Computed values

## Zr6Ta3IrRh2 (Cmmm)
BEEF-vdW results
density of states within about 0.4 eV of the Fermi level: 0.929 states/eV per atom
energy of mixing from Zr2TaRh and Zr2TaIr in the P4/mmm structure: -4.083 meV/atom

## alpha-B (R-3m, no. 166), (0001) plane strained biaxially by -1.2%
GGA-PBEsol results
volume: 7.0 Å³ per atom
experimental value: unstrained B (R-3m): volume 7.32 Å³/atom (diffraction)

## tetragonal MgTaNi2 (P4/mmm, no. 123)
HSE06 hybrid DFT results
remark: doubtful: it includes the strain energy of another functional's geometry
formation energy: -0.18 eV per atom

## GaAlB2N4 (Pm), -3% biaxial strain in the (010) plane
r2SCAN meta-GGA results
energy relative to the unstrained cell: 33.83 meV/atom
mean in-plane stress, positive in tension: -22.13 GPa

## trigonal Sc2AlN3 (P-3m1, no. 164), (0001) plane strained biaxially by -1%
SCAN results
volume: 10.2 Å³ per atom

## TaPd (P4/nmm), +3% biaxial strain in the (001) plane, other dimensions held
r2SCAN meta-GGA results
mean distance to the nearest neighbour: 2.749 Å
shortest distance from Pd to its first shell of neighbours: 2.749 Å
longest distance from Pd to its first shell of neighbours: 3.386 Å

## tetragonal BaIr2Sb2 (I4/mmm, no. 139)
rev-vdW-DF2 results
density of states within about 0.2 eV of the Fermi level: 0.549 states/eV per atom

## wolframite InTaO4 (P2/c, no. 13), sheared by +2.25% between the [100] and [010] axes
GGA-PBEsol results
calculated smallest direct gap: 3.844 eV

## MgHg2BeZn2S6 (Cm)
SevenNet-0 (machine-learned potential) results
bulk modulus: 59 GPa

## Heusler MnCo2Si (Fm-3m, no. 225), (001) plane strained biaxially by +0.5%
PET-OMat-S (machine-learned potential) results
volume: 11.2 Å³ per atom
experimental value: unstrained MnCo2Si (Fm-3m): volume 11.09 Å³/atom (diffraction)

## cubic Mg3BeSe4 (P-43m, no. 215)
GGA-PBEsol results
formation energy: -1.07 eV per atom

## NbCrN (P4/nmm)
HSE06 hybrid DFT results
lowest optical phonon at the zone centre (negative if imaginary): 146.8 cm⁻¹

## cubic Pd3In (Pm-3m, no. 221)
SG4 results
lowest optical phonon at the zone centre (negative if imaginary): 127.8 cm⁻¹

## WTiS2Se2 (P3m1)
mBEEF results
density of states within about 0.2 eV of the Fermi level: 0.254 states/eV per atom

## orthorhombic V3CrW2 (Amm2, no. 38)
LAK results
remark: doubtful: it includes the strain energy of another functional's geometry
formation energy: 0.08 eV per atom

## Cs2Rb2BeAsP (R3m)
r2SCAN meta-GGA results
volume: 39.9 Å³ per atom

## TiNbSi3C5 (P3m1)
GGA-PBEsol results
lowest optical phonon at the zone centre (negative if imaginary): 49.48 cm⁻¹

## tetragonal AuZn4 (I4/mmm, no. 139)
PET-MAD-S 1.6 (machine-learned potential) results
volume: 15.1 Å³ per atom

## BaSr3Ni4Si4 (I4mm), +2.25% biaxial strain in the (100) plane
HSE06 hybrid DFT results
density of states within about 0.4 eV of the Fermi level: 0.533 states/eV per atom
mean in-plane stress, positive in tension: 1.174 GPa

## Ti6Nb2VZn3 (Cmmm)
r2SCAN meta-GGA results
volume: 16.1 Å³ per atom

## trigonal Ge3S3Se2Te (P3m1, no. 156)
HSE06 hybrid DFT results
calculated band gap: 0.00 eV

## orthorhombic La2Ag4ZnIn3 (Amm2, no. 38)
r2SCAN meta-GGA results
volume: 23.7 Å³ per atom

## orthorhombic HfSe5 (Cmcm, no. 63)
revTPSS results
remark: doubtful: it includes the strain energy of another functional's geometry
formation energy: -0.72 eV per atom

## monoclinic ordered In0.25Ga0.25Al0.5P0.5Sb0.5 (P2, no. 3), (001) plane strained biaxially by +1.2%
r2SCAN meta-GGA results
remark: without LO-TO splitting
highest zone-center phonon: 370 cm⁻¹